Simulation summary

At the PET-OMat-S (machine-learned potential) level, CoPt3 (C2/m, monoclinic) (+3.6% biaxial strain in the (001) plane, other dimensions held) (remark: without LO-TO splitting) shows a maximum zone-center phonon frequency (no LO-TO splitting) of 164 cm⁻¹.

In the lab, unstrained La2CuO4 (Cmce) shows a highest zone-centre phonon of 684 cm⁻¹ (10 K, infrared reflectance with Kramers-Kronig analysis). At the CHGNet 0.3.0 (machine-learned potential) level, T′-La2CuO4 (I4/mmm, tetragonal) (-0.75% biaxial strain in the (100) plane) (remark: without LO-TO splitting) shows a maximum zone-center phonon frequency (no LO-TO splitting) of 430 cm⁻¹.

According to r2SCAN+D3(BJ), Hf2PtS6 (P-3m1, trigonal) (+1% uniaxial strain along [11-20]) (remark: without LO-TO splitting) has a maximum zone-center phonon frequency (no LO-TO splitting) of 339 cm⁻¹.

At the rVV10 level, HSbS2 (C2/m, monoclinic) (+2.4% biaxial strain in the (010) plane, other dimensions held) (remark: without LO-TO splitting) shows a maximum zone-center phonon frequency (no LO-TO splitting) of 2499 cm⁻¹.

According to HSE06, NiSnO3 (R-3, rhombohedral) (-2.25% uniaxial strain along [11-20], other dimensions held) (remark: without LO-TO splitting) has a maximum zone-center phonon frequency (no LO-TO splitting) of 671 cm⁻¹.

At the PBEsol level, La4SiGeS2 (I-4m2, tetragonal) (remark: without LO-TO splitting) shows a maximum zone-center phonon frequency (no LO-TO splitting) of 232 cm⁻¹.

At the optB88-vdW level, BaMg2Cu2 (I4/mmm) (remark: without LO-TO splitting) shows a maximum zone-center phonon frequency (no LO-TO splitting) of 260 cm⁻¹.

At the SevenNet-0 (machine-learned potential) level, Ga4BSb5 (R3m, rhombohedral) (remark: without LO-TO splitting) shows a maximum zone-center phonon frequency (no LO-TO splitting) of 453 cm⁻¹.

At the PBEsol level, MgTiIrIn (F-43m, cubic) (remark: without LO-TO splitting) shows a maximum zone-center phonon frequency (no LO-TO splitting) of 312 cm⁻¹.

According to r²SCAN, PbYAgS2Se (Cmcm, orthorhombic) (remark: without LO-TO splitting) has a maximum zone-center phonon frequency (no LO-TO splitting) of 271 cm⁻¹.

According to PBEsol, TiCo7 (Fm-3m, cubic) (on the lattice of TiRh7) (remark: doubtful; without LO-TO splitting) has a maximum zone-center phonon frequency (no LO-TO splitting) of 171 cm⁻¹.

At the r²SCAN level, CuZn2GaTe4 (I-42m) (-1.6% biaxial strain in the (100) plane) (remark: without LO-TO splitting) shows a maximum zone-center phonon frequency (no LO-TO splitting) of 205 cm⁻¹.

According to PBEsol, HfSnO4 (Cmmm, orthorhombic) (remark: without LO-TO splitting) has a maximum zone-center phonon frequency (no LO-TO splitting) of 755 cm⁻¹.

At the PBEsol level, TaNb2Cr2Mo (Cmmm, orthorhombic) (remark: without LO-TO splitting) shows a maximum zone-center phonon frequency (no LO-TO splitting) of 262 cm⁻¹.

According to HSE06, ordered PbSe0.8Te0.2 (C2/m, monoclinic) (+1.5% uniaxial strain along [001], other dimensions held) (remark: without LO-TO splitting) has a maximum zone-center phonon frequency (no LO-TO splitting) of 132 cm⁻¹.

According to HSE06, V2Tl (I4/mmm, tetragonal) (on the lattice of Nb2Tl) (remark: without LO-TO splitting) has a maximum zone-center phonon frequency (no LO-TO splitting) of 226 cm⁻¹.